{"compound": "trigonal FePtNi4", "space_group": "P3m1", "system": "(0001) plane strained biaxially by -1%", "method": "PBEsol", "volume per atom [Å³/atom]": 11.4}
{"compound": "orthorhombic GeTiO4", "space_group": "Cmmm", "method": "MACE-MPA-0+D3(BJ) (machine-learned potential)", "volume per atom [Å³/atom]": 10.0}
{"compound": "GeNiSi", "space_group": "F-43m", "system": "+1% biaxial strain in the (001) plane", "method": "PET-MAD-S 1.6 (machine-learned potential)", "volume per atom [Å³/atom]": 14.2}
{"compound": "cubic Ba2TiMoO6", "space_group": "Fm-3m", "method": "optB88-vdW", "volume per atom [Å³/atom]": 13.2}
{"compound": "BaCaHfZrO6", "space_group": "Pmmm", "method": "PBEsol", "volume per atom [Å³/atom]": 14.1}
{"compound": "rhombohedral Al4NPAs2", "space_group": "R3m", "method": "GFN1-xTB (tight binding)", "volume per atom [Å³/atom]": 19.3}
{"compound": "α-tantalum", "method": "WC", "volume per atom [Å³/atom]": 17.8, "observed": "volume 18.01 Å³/atom (diffraction)"}
{"compound": "orthorhombic ordered Ge0.5Si0.5O2", "space_group": "Cmmm", "method": "PBE", "volume per atom [Å³/atom]": 8.9}
{"compound": "α-hafnium nitride bromide", "method": "PET-OMat-S+D3(BJ) (machine-learned potential)", "volume per atom [Å³/atom]": 20.9, "observed": "volume 21.12 Å³/atom (diffraction)"}
{"compound": "rhombohedral PbCdSe2", "space_group": "R-3m", "method": "r2SCAN", "volume per atom [Å³/atom]": 26.1}
{"compound": "rhombohedral GaYN2", "space_group": "R3m", "method": "MS2", "volume per atom [Å³/atom]": 14.7}
{"compound": "tetragonal niobium phosphide", "space_group": "I41md", "method": "SevenNet-l3i5 (machine-learned potential)", "volume per atom [Å³/atom]": 16.1}
{"compound": "tetragonal Li2FeCoP2", "space_group": "P-4m2", "method": "WC", "volume per atom [Å³/atom]": 12.9}
{"compound": "monoclinic Fe2CoPdNi4", "space_group": "C2/m", "system": "+0.75% [010] uniaxial strain", "method": "MACE-MPA-0 (machine-learned potential)", "volume per atom [Å³/atom]": 11.9}
{"compound": "monoclinic ordered Sn1.5Si1.5N4", "space_group": "Pm", "system": "(010) plane strained biaxially by +2.4%", "method": "PBEsol", "volume per atom [Å³/atom]": 13.7}
{"compound": "monoclinic InB7N8", "space_group": "Cm", "method": "PET-MAD-S 1.6+D3(BJ) (machine-learned potential)", "volume per atom [Å³/atom]": 11.6}